Simulation summary

crystal, symmetry, case, theory, remark, result, experiment
Zr2TiPt2Ni, P2_1/m, -, hybrid DFT (HSE06), -, electronic density of states near the Fermi level (within about 0.4 eV) 0.485 states/eV per atom, -
MgGeN2 (magnesium germanium nitride), I-42d, "(110) face, 5.0 Å thick film", PET-OMAD-S (machine-learned potential), -, specific surface energy 1.84 J/m^2, -
CdZn2S3, R3m, "(11-20) face, 7.8 Å thick film", r2SCAN+D4, -, ionization energy 6.37 eV, -
ordered Mg2.5Zn0.5Ag2, P4/mmm, "V_Mg (q = 0) defect (site 3 of 3), periodic cell with 40 atoms", DFT (r2SCAN), -, mean outward relaxation of the nearest neighbours around the defect -0.170 Å; largest atomic shift in the host crystal 0.495 Å, -
MoCoNi2, I4/mmm, "(100) face, 7.0 Å thick film", DFT (r2SCAN), -, specific surface energy 2.95 J/m^2, -
ordered Sn0.375Ge0.375Si0.25, Pm, "P_Sn defect (next to 2 Ge, 1 Si and 1 Sn), on 1 of 12 sublattice sites", DFT (r2SCAN), -, electronic density of states near the Fermi level (within about 0.4 eV) 0.159 states/eV per atom, -
Fe3Co4, R-3m, "V_Fe (q = 0) defect (next to 8 Co), periodic cell with 28 atoms", DFT (PBEsol), -, electronic density of states near the Fermi level (within about 0.4 eV) 0.857 states/eV per atom; electron spin polarization in an energy window around E_F -52.90 %; net spin magnetic moment per cell 56.04 Bohr magnetons; maximum site-projected spin moment 2.733 Bohr magnetons, -
HfGeO4 (hafnium germanate), C2/c, "Na_Ge defect, on 1 of 4 sublattice sites", DFT (PBEsol), doubtful: it relaxed to a cell whose proportions differ from the given one's by over 8%, net spin magnetic moment per cell 3 Bohr magnetons; maximum site-projected spin moment 0.357 Bohr magnetons, -
ordered GaP0.8Sb0.2, Cm, "(010) face, 3.9 Å thick film", hybrid DFT (HSE06), -, specific surface energy 0.55 J/m^2, -
Ti4AuInC2, P-6m2, -, PET-OMat-S (machine-learned potential), -, G_Hill 74.78 GPa; E_Hill 189.6 GPa; single-crystal elastic constant C11 252.6 GPa; single-crystal elastic constant C12 79.28 GPa; single-crystal elastic constant C13 77.52 GPa; single-crystal elastic constant C33 249.8 GPa, -
Sr2HgAsSb, Cmc2_1, -, TASK, -, hole effective mass (harmonic mean over directions) 0.370 m_e, -
Hf5TaC4N2, P-3m1, -, DFT (r2SCAN), -, unit-cell edge length a 3.240 Å; length of lattice vector c 15.80 Å, -
CuSnSb2, I-42d, "(110) face, 10.9 Å thick film", HLE17, -, electronic density of states near the Fermi level (within about 0.2 eV) 0.388 states/eV per atom, -
BiTe2Br4, P-1, "2D sheet, 1 monolayer", r2SCAN+D3(BJ), -, cleaving energy 0.29 J/m^2, -
Sc2Pt4AlSi, Amm2, "(010) face, 8.8 Å thick film", r2SCAN+SOC, doubtful: it includes the strain energy of another functional's geometry, specific surface energy 1.88 J/m^2, -
Ag3Cu, P4/mmm, "(110) face, 6.0 Å thick film", HSE03, doubtful, electronic density of states near the Fermi level (within about 0.2 eV) 0.366 states/eV per atom, -
Mg4ScSe5, I4/mmm, -, rev-vdW-DF2, doubtful: it includes the strain energy of another functional's geometry, ΔE_f -1.28 eV/atom, -
CuAlTe2 (copper aluminum telluride), I-42d, "Ag_Cu defect, on 1 of 8 sublattice sites", hybrid DFT (HSE06), -, computed largest gap near E_F 2.136 eV; computed HOMO-LUMO energy gap ΔE_HL 2.136 eV, undoped CuAlTe2 (I-42d): band gap = 2.06 eV
V2CuGa, P2_1/m, -, HSE12s, doubtful, mean atomic volume 13.2 Å³ per atom, -
SrIn8, I4/mmm, -, BEEF-vdW, doubtful: it includes the strain energy of another functional's geometry, ΔE_f -0.12 eV/atom, -
Ni6In2N, Fm-3m, "Sn_In defect, on 1 of 8 sublattice sites", DFT (PBEsol), -, substitution energy -0.10 eV, -
CsO3Cl, R3m, "(11-20) face, 9.5 Å thick film", HSE06@PBE, -, ionization energy 7.39 eV, -
Fe2Ni, Pnma, "(001) surface, 11.3 Å film", DFT (r2SCAN), -, specific surface energy 2.45 J/m^2, -
Ga6SbAs5, P31m, "(10-10) face, 12.1 Å thick film", DFT (r2SCAN), -, mean NN distance 2.448 Å; film thickness (nucleus to nucleus) 10.63 Å; smallest interatomic separation 2.389 Å, -
Ba2CN2Br2, C2/m, -, hybrid DFT (HSE06), -, unit-cell edge length a 10.31 Å; lattice constant b 4.664 Å; length of lattice vector c 7.898 Å, -
Cs2SrGe2Se4, C2/m, -, DFT (r2SCAN), -, hole effective mass (harmonic mean over directions) 0.576 m_e, -
Co5Pt2, C2/m, "(001) surface, 11.4 Å film", DFT (PBEsol), -, E_vac − E_F 4.70 eV, -
Pb3Sn3S2Se4, P-3m1, "(10-10) surface, 10.9 Å film", r2SCAN+rVV10, -, ionization energy 4.72 eV, -
WN2 (tungsten dinitride), Fd-3m, "Mo_W defect, on 1 of 8 sublattice sites", TPSSh, -, computed largest gap near E_F 1.153 eV; computed HOMO-LUMO energy gap ΔE_HL 1.153 eV, -
Ag4Cu3, I4mm, "(100) face, 4.2 Å thick film", r2SCAN+SOC, doubtful: it includes the strain energy of another functional's geometry, specific surface energy 1.26 J/m^2, -
RbCuMnTe2, F222, -, DFT (r2SCAN), -, mean atomic volume 29.3 Å³ per atom, -
Bi3AsS3, P2_1/m, "(010) face, 6.2 Å thick film", DFT (r2SCAN), -, EA 4.62 eV, -